| Formula | Symmetry | System | Theory | Computed smallest direct gap [eV] | expt. |
|---|---|---|---|---|---|
| rorisite (CaFCl) | P4/nmm | at 2 GPa | PBE | 5.635 | - |
| zinc-blende ZnS | F-43m | - | PBE+D3 | 2.430 | band gap 3.6 eV (sphalerite, at Γ) |
| Al2GaN3 | P-3m1 | - | GW (G0W0 from PBE) | 5.463 | Al2GaN3 (alloy, P63mc): band gap 4.87 eV (film, optical transmittance and reflectance) |
| hexagonal La<sub>2</sub>O<sub>3</sub> | - | uniaxial strain ε = +1% along [11-20] | HSE06@PBE | 5.824 | La2O3 (C-form, Ia-3): optical gap 5.6 eV (film, onset of strong absorption, UV absorption edge) |